Calculated properties

Mg2GdPt9 (R-3m, rhombohedral) by OFR2 -> average volume per atom 17.4 Å^3/atom
ordered Ta0.5Nb0.5BiP (Pm, monoclinic) by PBEsol -> Θ_D (elastic) 244.4 K
hcp Cd, at 4.5 GPa by r2SCAN (remark: doubtful: the k-mesh, or the interpolation on it, may be too coarse) -> average volume per atom 20.1 Å^3/atom [observed: Cd (P63/mmc) at ambient pressure: volume 21.59 Å³/atom (diffraction)]
MgCdZn4O6 (P3, trigonal) by MACE-MPA-0 (machine-learned potential) -> E_f -1.69 eV/atom
Zn2Pd3Pt3 (Pmmm, orthorhombic) by PBEsol -> frequency of the lowest Γ-point optical mode (negative values denote imaginary frequencies) 80.46 cm⁻¹
Rb3RhH6 (Fm-3m, cubic), at 3 GPa by PBEsol -> absorption edge at α = 10 μm⁻¹ 4.050 eV, R at 589 nm 12.79 %, n at 589 nm 2.114, 589 nm extinction coefficient 0.000, n at 193 nm 1.390, 193 nm extinction coefficient 0.981
CoPt2Cu2Al (Fmm2, orthorhombic), at 6 GPa by PBEsol -> average volume per atom 12.9 Å^3/atom
C8H10 (Pbca), -3% biaxial strain in the (100) plane by rVV10 -> energy relative to the unstrained structure 0.658 meV atom⁻¹, average of the two in-plane principal stresses (tension taken as positive) -0.415 GPa